Calculated properties

1. PbAl2O4 (Ama2): r²SCAN0 net magnetic moment μ 0.00 μB/atom
2. Ba3TiS5 (I4/mcm): r2SCAN formation energy per atom -2.20 eV/atom
3. BaLaCuTe3 (Cmcm): r2SCAN density ρ 5.89 g/cm3, energy above the lowest-energy combination of other phases -16 meV per atom, cohesion energy 4.31 eV/atom
4. CaBe2N2 (I4/mcm): r²SCAN+rVV10 bulk modulus 123 GPa
5. Sr2Ga2S5 (Pbca): r²SCAN+rVV10 formation energy per atom -1.63 eV/atom
6. zircon-type ScPO4 (I41/amd): r²SCAN with independent particles and HSE06's gap Abbe coefficient 56.5, polarization anisotropy of the absorption onset 0.03 eV, high-frequency dielectric constant ε_∞ in the independent-particle approximation 3.26, theoretical maximum solar cell efficiency for a film 500 nm thick 0.0 %, α(589 nm) 0.00 per μm
7. HgAl2Te4 (I-4): HSE06 theoretical electronic band gap 1.96 eV
8. Si(NH2)2F2 (C2/m): HSE06 theoretical electronic band gap 7.47 eV
9. Li4Mn3Fe(BO3)4 (P1): r²SCAN+U, with HSE06's ε∞ ε(0) 7.8
10. Ti4ZnIn3 (P4/mmm): r2SCAN shear modulus 65 GPa, Young's modulus (Y) 162 GPa
11. YRhGa3Ge(107) (I4/mmm): r2SCAN (remark: perhaps lowered by a distortion) specific surface energy 0.80 J m-2
12. ScTi2N3(010) (Immm): r2SCAN WF 2.46 eV
13. Cu2Al3(10-10) (P-3m1): r2SCAN specific surface energy 1.20 J m-2
14. α-FeSO4 (Cmcm): r²SCAN+U formation energy per atom -1.64 eV/atom; vs observed: formation enthalpy = -928.85 kJ/mol (298 K)
15. Ga2Te5(20-1) (C2/m): r²SCAN+rVV10 specific surface energy 0.15 J m-2
16. La4As3Se (Cmmm): r2SCAN mean atomic volume 29.4 Å^3/atom
17. CaSn4Te5 (I4/mmm): r²SCAN+rVV10 formation energy per atom -0.60 eV/atom
18. Cu2GaAlTe4 (I-4), temperature: 300: Boltzmann equation in r²SCAN average lattice thermal conductivity at room temperature from the Boltzmann transport equation with r2SCAN 10.98 W/m-K, r2SCAN BTE phonon thermal conductivity κ_ph in the direction of poorest heat conduction at room temperature 10.85 W/m-K, r2SCAN Boltzmann-transport lattice thermal conductivity anisotropy (highest/lowest direction) at room temperature 1.02, average frequency-normalised phonon linewidth at room temperature (Boltzmann transport, r2SCAN) 1.04 %, off-diagonal fraction κ_OD/κ_L at room temperature (BTE, r2SCAN) 0.63 %
19. Mg4Nb2O9 (P-3c1): r2SCAN density ρ 4.41 g/cm3, energy above the lowest-energy combination of other phases -15 meV per atom, cohesion energy 6.01 eV/atom
20. TbScO3 (Pnma): r2SCAN (remark: 4f moments left out) net magnetic moment μ 0.00 μB/atom
21. CaHgO2 (R-3m): r2SCAN highest principal lattice thermal conductivity (LTC) at room temperature from an r2SCAN phonon BTE calculation 21.53 W/m-K
22. HfSnO4(11-1) (P2/c): r2SCAN specific surface energy 1.47 J m-2
23. Nb5InC2(103) (Immm): r2SCAN WF 4.60 eV
24. LaIn3 (Pm-3m), no spin: r2SCAN density ρ 7.41 g/cm3, cohesion energy 3.37 eV/atom, D(E_F) 0.576 per eV per atom
25. SrCa2O3 (P-3m1): r2SCAN highest principal lattice thermal conductivity (LTC) at room temperature from an r2SCAN phonon BTE calculation 9.51 W/m-K
26. YAlSe3 (P21/c), temperature: 300: r2SCAN lattice thermal conductivity κ_L in the c direction at room temperature from the phonon BTE with the r2SCAN functional 0.91 W/m-K
27. Li4Mn3O8 (R-3m): r²SCAN+U (remark: without scattering by spins) BTE-calculated LTC along the a axis at room temperature using r2SCAN+U 16.74 W/m-K, lattice contribution to the thermal conductivity along b at room temperature (Peierls–Boltzmann equation, r2SCAN with a Hubbard U correction) 16.74 W/m-K, κ_L along c at room temperature (r2SCAN+U, phonon BTE) 5.66 W/m-K, r2SCAN+U Boltzmann-transport lattice thermal conductivity κ_l along the highest-κ direction at room temperature 16.74 W/m-K, average lattice thermal conductivity of the isotopically pure crystal at room temperature (BTE, r2SCAN+U) 13.11 W/m-K
28. stannite Cu2HgSiTe4, gap: own, wavelength: 193, period: 100, width: 30, height: 150: r²SCAN+rVV10, with independent particles refractive index n of the film at 193 nm 1.65, k (film, λ = 193 nm) 2.05
29. Y2HgO4 (P-3m1): r2SCAN shear modulus 19 GPa, Young's modulus (Y) 55 GPa
30. Ba3Fe3SbSi2O14 (P321): r²SCAN+U (remark: the magnetic order is undecided) maximum atomic magnetic moment μ_max 3.82 μB, magnetization 0.17 T, E(lowest non-FM order) − E(FM) -15 meV per magnetic atom; vs observed: ordered moment = 4.26 μB (for Fe, 1.8 K, neutron powder diffraction)
31. Ga4SnSb2Te (I-42m): perturbation theory (r²SCAN) high-frequency dielectric constant used as input to AMSET 15.7
32. YAl3N4 (Cm): r2SCAN mean atomic volume 12.2 Å^3/atom